Calculated properties

| crystal | space group | system | theory | remark | result | experiment |
|---|---|---|---|---|---|---|
| Nb-doped MoS2 (10^20.7 cm⁻³) grown at 1100 °C with an anion share of 0.86 | - | - | HSE06 defect energies with mass action | - | log₁₀(p/cm⁻³) 20.70; log₁₀ of the solubility C_sol in cm⁻³ 20.68; supersaturation in energy terms 0.0147 eV | - |
| Pd Σ5(310) GB with Ge | - | - | PBE | - | E_GB 0.372 J/m2; embrittlement energy -0.116 eV per solute; ΔE_seg of the most weakly bound solute -0.788 eV; grain boundary expansion 0.859 Å | - |
| Cl–Si(O)–NH–Si–CH3 dimers under +1% strain | - | - | Quantum ESPRESSO (PBE, equivalent core) | - | shift of the oxygen 1s core level -1.04 eV; Si 2p core-level shift of the left atom 1.99 eV; Si 2p core-level shift of the right atom 0.87 eV | - |
| ThPtGe | F-43m, #216 | - | r2SCAN+rVV10 | - | mass density 11.55 g cm⁻³; energy relative to competing phases 134 meV per atom; energy of cohesion 6.56 eV per atom | - |
| Ba2CuO2Br | Pmmn | - | HSE06 | - | calculated minimum vertical gap between the valence and conduction bands 3.80 eV | - |
| Th3Rh | Pnma | - | r2SCAN | - | E_f -0.47 eV per atom | - |
| rock-salt NaCl | Fm-3m | - | r2SCAN | - | mass density 2.20 g cm⁻³; energy relative to competing phases -504 meV per atom; energy of cohesion 3.28 eV per atom | density 2.17 g/cm³ (halite, 298 K), cohesive energy 153 kcal/mol |
| LaPtGeSi2 | P4/nmm | - | r2SCAN | - | mass density 8.07 g cm⁻³; energy of cohesion 5.32 eV per atom; electronic DOS g(E_F) 0.221 per eV per atom | - |
| CoNiAl2 | Fm-3m | (210) surface | RPBE | - | RPBE ΔE_ads(*Cl) -1.59 eV; DFT-RPBE OH adsorption energy -1.33 eV; RPBE ΔΔE_ads (Cl − OH) -0.26 eV | - |
| TlBiO2(NO3)2 | P-1, #2 | - | HSE06 | - | calculated VBM–CBM gap 2.91 eV | - |
| ZrPtGe | F-43m, #216 | temperature: 1200 | PET-MAD | - | mean linear thermal expansion coefficient from 300 to 1200 K by molecular dynamics with a universal interatomic potential 8.9 ppm/°C; difference between the highest and lowest axial thermal expansion coefficients over 300–1200 K from molecular dynamics with a universal machine-learning potential 0.0 ppm/°C | - |
| TiP2 | Cmc2_1, #36 | - | r2SCAN | - | cell volume per atom 15.9 Å³ per atom | - |
| LiPt7 | Fm-3m, #225 | - | PBE | - | cell volume per atom 15.1 Å³ per atom | volume 14.41 Å³/atom (diffraction) |
| LiSi5BO12 | C222_1, #20 | - | r2SCAN | - | net magnetization 0.00 μB/atom | - |
| SiC: 4H-SiC with 3 N added and 1 C removed, structure 156669 | - | - | Our DFT code (PBEsol) | - | E − E_start -1.43 eV | - |
| BaUO4 | P2_1/c, #14 | - | HSE06 | - | calculated VBM–CBM gap 3.84 eV | - |
| Tl2O | P-3m1 | - | r2SCAN+rVV10 | - | calculated minimum vertical gap between the valence and conduction bands 0.93 eV | - |
| Nd2NiCuC4 | Pmm2, #25 | - | r2SCAN | - | cell volume per atom 13.5 Å³ per atom | - |
| 4H-SiC crystal grown in hydrogen (10^−1 bar, 1600 °C, anion share 1) with Al incorporated at 10^19.95 cm⁻³ | - | - | VASP (PBEsol) | hydrogen from H2 or its compound with the anion, whichever gives it the lower chemical potential; in holes, at the solubility limit | log10 of the doping limit in cm⁻³ 19.63 | - |
| antifluorite Be2C | - | - | r2SCAN+rVV10 | - | E_f -0.30 eV per atom | formation enthalpy -117 kJ/mol (298 K, solution calorimetry in hydrochloric acid) |
| ZrCl | P-3m1 | - | optB86b-vdW | - | E_f -1.42 eV per atom | ZrCl (R-3m): formation enthalpy -63 kcal/mol (single crystal, 298.15 K) |
| tetragonal ZrOS | P4/nmm | - | r2SCAN | - | modulus of rigidity 93 GPa; modulus of elasticity in tension 238 GPa | - |
| Na5C2H3Cl5 | P2/m, #10 | - | DD-RSH-CAM | - | calculated VBM–CBM gap 8.33 eV | - |
| PdAu2TiO6 | P-1, #2 | - | rev-vdW-DF2 | - | cell volume per atom 11.9 Å³ per atom | - |
| Ni2SbAs2P | Pm, #6 | - | r2SCAN | - | cell volume per atom 16.8 Å³ per atom | - |
| K3NaMo2O8 | C2/c, #15 | - | r2SCAN | - | net magnetization 0.00 μB/atom | - |
| Cu on Pd(100), at 320 K and 0.001 ML/s | - | - | VASP (PBE) | - | surface diffusion barrier on terraces 0.666 eV; log10 of the island density in cm⁻² 12.66; exposed seed area fraction after 1 ML of deposition 0.709 %; atoms entering the seed layer via the exchange mechanism 0.1 % | - |
| MgMo2B2 | P4/mbm, #127 | - | PBEsol | - | net magnetization 0.00 μB/atom | - |
| OV⁰ (3C-SiC host, strain in %: 0, 0, −2) | - | - | ΔSCF r2SCAN | - | zero-phonon line energy 1.136 eV | - |
| WS2, doped with 10^19 cm⁻³ Ta, grown at 900 °C with anion share 0 | - | - | Our DFT code (r2SCAN) | - | log₁₀(p/cm⁻³) 18.40; supersaturation in energy terms -0.929 eV | - |
| Mn2FeNbO6 | R3, #146 | - | r2SCAN+U | - | mass density 5.27 g cm⁻³ | - |
| hexagonal LiCdBO3 | - | - | r2SCAN | - | net magnetization 0.00 μB/atom | - |